Compound	Symmetry	Case	Method	Remark	Volume [Å³/atom]	measured
CaCl2	Fm-3m	-	DFT (r2SCAN)	-	25.1	CaCl2 (Pnnm): volume 28.09 Å³/atom (diffraction)
Li2La2Zr3Se10	I4/mmm	at 4 GPa	PET-MAD-S 1.6 (machine-learned potential)	-	23.1	-
Ba2TiVS6	P-3m1	-0.75% [11-20] uniaxial strain	DFT-PBEsol	-	21.3	-
NbW2ReS8	Pmm2	-1.6% biaxial strain in the (010) plane	GFN1-xTB (tight binding)	doubtful: it relaxed to a cell whose proportions differ from the given one's by over 8%	16.2	-
rutile VO2	-	-	DFT (r2SCAN)	-	9.7	volume 9.77 Å³/atom (diffraction)
Hf2RuNi	P4/mmm	-	PET-OMAD-S (machine-learned potential)	-	16.1	-
Nb2TiVO8	Pmmm	under biaxial strain of -1.5% in the (001) plane	MACE-MPA-0 (machine-learned potential)	-	11.3	-
Sb4Ga3P5As2	R3m	-	PET-OMAD-S (machine-learned potential)	-	27.2	-
ordered Zr0.4Ti0.6N	C2/m	at 4.5 GPa	DFT (r2SCAN)	-	10.5	-
SnZnO2	P4/nmm	-	DFT (LDA)	-	15.8	-
KSbCuO3	Imm2	-	DFT (r2SCAN)	-	14.0	-
ordered Cd0.25Zn0.75S	P3m1	-	PET-OMAD-S (machine-learned potential)	-	20.5	-
SnGe3C4	R-3m	-	GFN1-xTB (tight binding)	-	13.4	-
ordered AuGa0.5Al0.5S2	I-4	at 1.5 GPa	DFT-PBE	-	21.1	-
TiV2NbO8	Cmmm	-1.5% [100] uniaxial strain	DFT-PBE	-	10.6	-
WMoSe6	Pmma	-	DFT-PBEsol	doubtful: it relaxed to a cell whose proportions differ from the given one's by over 8%	33.6	-
Nb2S5	C2/m	-	SevenNet-l3i5 (machine-learned potential)	-	26.4	-
Nb2SSe2Te	P3m1	-0.5% biaxial strain in the (0001) plane	optB88-vdW	-	23.4	-
NaSnS2	R-3m	-	SevenNet-l3i5 (machine-learned potential)	-	22.7	-
4H-ZnS	P63mc	-	CHGNet 0.3.0+D3(BJ) (machine-learned potential)	-	19.6	volume 19.81 Å³/atom (4-layer polytype, diffraction)
Cs2AgSbI6	P4/mmm	-	DFT-PBEsol	-	41.8	-
ZnPtO3	Cmcm	at 6 GPa	DFT-PBE	-	10.3	-
orthorhombic InS	-	at 3 GPa	DFT-PBEsol	-	21.3	InS (Pnnm) at ambient pressure: volume 23.29 Å³/atom (diffraction)
In6P5As	Cm	-2% uniaxial strain along [001]	DFT-PBEsol	-	25.5	-